DFT results

Formula & Symmetry & Functional & Remark & B$_{0}$ [GPa] & measured \\
\hline
Hf$_{2}$Mo & P4/mmm, #123 & GGA-PBEsol & - & 139 & - \\
RbNaCdSnCl6 & R3 & GGA-PBEsol & - & 27 & - \\
AgAlSSe & I2$_{1}$2$_{1}$2$_{1}$, #24 & GGA-PBEsol & - & 67 & - \\
GaAl$_{2}$BAs$_{4}$ & Amm2, #38 & GGA-PBEsol & - & 80 & - \\
K$_{6}$B$_{2}$Sb$_{3}$As & P1, #1 & GGA-PBEsol & - & 15 & - \\
Sn2Se5 & C2/m & PET-MAD-S 1.6 (machine-learned potential) & - & 12 & - \\
Ca$_{2}$AsSb$_{2}$ & Immm, #71 & MACE-MPA-0 (machine-learned potential) & - & 46 & - \\
BaZn$_{2}$GeAs & I4mm, #107 & SevenNet-0 (machine-learned potential) & - & 49 & - \\
In4LiI5 & R-3m & PET-OMat-S (machine-learned potential) & - & 14 & - \\
B20 NiSi & P2$_{1}$3, #198 & r²SCAN & - & 202 & bulk modulus 161 GPa (powder, diamond anvil cell XRD at room temperature) \\
Au3Zn & Pm-3m & HSE & - & 138 & - \\
V2CdCl6 & C2/m & r2SCAN+D3(BJ) & not the ground state & 25 & - \\